Q: What does derived from G0W0@r²SCAN (with r²SCAN's spin-orbit coupling added) give for K3Au3Sb2 (R-3m)?
A: The calculated absolute difference between the G0W0+SOC band gap and 0.8 eV is 0.48 eV.

Experiment gives LaOBr (P4/nmm) a band gap of 5.35 eV (powder, diffuse reflectance).
Task: estimate the HSE06 result for LaOBr (P4/nmm).
Answer: calculated minimum vertical gap between the valence and conduction bands 5.29 eV

Q: What does r²SCAN+rVV10 give for NaBiTe2 (R-3m, No. 166)?
A: The ΔE_f is -0.64 eV per atom.

Q: What does r2SCAN give for RhGaAl2 (P42/mnm, No. 136)?
A: The mass density is 5.54 g/cm^3, the E_coh is 4.43 eV per atom and the DOS at E_F is 0.167 per eV per atom.

Q: What does r²SCAN+rVV10 give for Ca3In2P4 (Pnnm, No. 58)?
A: The net magnetization is 0.00 μB per atom.

Task: estimate the DD-r²SCANH with spin-orbit coupling result for K2AgNbO4 (Amm2, No. 38).
Answer: calculated energy gap 3.87 eV

Task: estimate the r2SCAN result for Li2PdH3 (R-3m).
Answer: mass density 3.98 g/cm^3, energy above the convex hull of competing phases 81 meV atom⁻¹, E_coh 2.71 eV per atom and DOS at E_F 0.06 per eV per atom

Q: What does r2SCAN give for ScV2Ga4 (I4/mmm)?
A: The highest zone-centre vibrational wavenumber excluding the longitudinal-optical (LO) shift is 305 cm⁻¹, the lowest optical phonon frequency is 113 cm⁻¹ and the vibrational frequency of scandium moving in phase with its own copies is 200 cm⁻¹.

Task: estimate the r²SCAN+rVV10 result for CaLa2Te4 (I-42d, No. 122).
Answer: pressure dependence of the mean index of refraction d⟨n⟩/dP 28.72 10⁻³ per GPa, highest photoelastic stress coefficient 19.9 per TPa, largest longitudinal-mode acousto-optic figure of merit 65.14 10⁻¹⁵ s³/kg and highest value of the Brillouin figure n⁷p²/(ρv) 1855 10⁻⁹ m² s/kg

Q: What does PBEsol give for PdIn2Te3 (R-3m, No. 166)?
A: The net magnetization is 0.00 μB per atom.

Q: What does r2SCAN give for NbH (niobium monohydride) (I-4m2, No. 119)?
A: The net magnetization is 0.00 μB per atom.

Q: What does PBE give for CuGeAs (P213)?
A: The net magnetization is 0.00 μB per atom.

Q: What does r²SCAN+rVV10 give for Tl2HgI4 (I-42m, No. 121)?
A: The ΔE_f is -0.56 eV per atom.

As measured, SmSF (P4/nmm) has a band gap of 2.53 eV (optical absorption edge).
Q: What does HSE06 give for SmSF (P4/nmm) (remark: 4f levels left out)?
A: The calculated energy gap is 2.06 eV.

Task: estimate the r²SCAN+rVV10, averaged at 300 K result for NaBiS2 (sodium bismuth sulfide) (Cccm, No. 66).
Answer: ⟨m_h*⟩ 0.25 m_0

Q: What does r²SCAN+rVV10 give for CaTeCl6 (R-3, No. 148)?
A: The ΔE_f is -1.50 eV per atom.

Q: What does rev-vdW-DF2 give for NaH2Se(SeH) (P21, No. 4)?
A: The mass density is 2.69 g/cm^3 and the energy above the convex hull of competing phases is 61 meV atom⁻¹.

Task: estimate the HSE06 result for LiCaSb (Pnma).
Answer: calculated energy gap 1.16 eV

Measurements on BiCuS2 (Pnma) find a formation enthalpy of -138.2 kJ/mol (298 K, EMF).
Q: What does r²SCAN+D4 give for emplectite (BiCuS2)?
A: The ΔE_f is -0.37 eV per atom.

Q: What does HSE06 give for dolomite-type SrSn(BO3)2?
A: The net magnetization is 0.00 μB per atom.

Q: What does r²SCAN+D4 give for AcTeBr (Pmmn, No. 59)?
A: The mean atomic volume is 41.7 A^3/atom.

Task: estimate the a calculation of effective masses (r²SCAN on HSE06's structure, without spin-orbit coupling) result for KCuO (I4/mmm).
Answer: r2SCAN-calculated average m_h* 8.50 m_0, m*_DOS,e 0.84 m_0, smallest principal value of the conduction-band effective mass tensor 0.46 m_0, maximum directional electron effective mass 3.85 m_0, vertical energy gap from the conduction band edge to the next band up 0.89 eV and hole DOS mass 8.43 m_0

Task: estimate the r2SCAN result for Na3Nb2O2(PO4)3 (Cc).
Answer: mass density 3.35 g/cm^3 and E_coh 5.58 eV per atom

Task: estimate the HSE06 result for CsAl2OF5 (I-4m2, No. 119).
Answer: calculated energy gap 6.82 eV